Calculated properties

formula; space group; case; theory; average volume per atom [Å³/atom]; measured
iron mononitride; I4/mmm; -; MACE-MPA-0 (machine-learned potential); 8.5; FeN (F-43m): volume = 9.99 Å³/atom (diffraction)
Ag3AlGa2O6; C2/m; -; PBEsol; 11.6; -
Mg3Hf5Zr; Cm; -; PBEsol; 22.1; -
In2Al3As5; I-4m2; -; HSE06; 25.0; -
AlB3As4; Cm; -; r2SCAN; 15.9; -
HfSSe; P-3m1; -; optB88-vdW; 24.0; -
V2MoCr; Fm-3m; +0.75% uniaxial strain along [110]; HSE06; 13.0; -
K2PdH6; Fm-3m; -; LDA; 13.7; -
MgGeS2; P6_3mc; -; rVV10; 23.4; -
In3AlN2P2; Amm2; -; PBEsol; 18.6; -
Zn5S4Te; R3m; external pressure of 3 GPa; SevenNet-0+D3(BJ) (machine-learned potential); 20.3; -
Ba2SrMg; Cmmm; -; r2SCAN; 51.9; -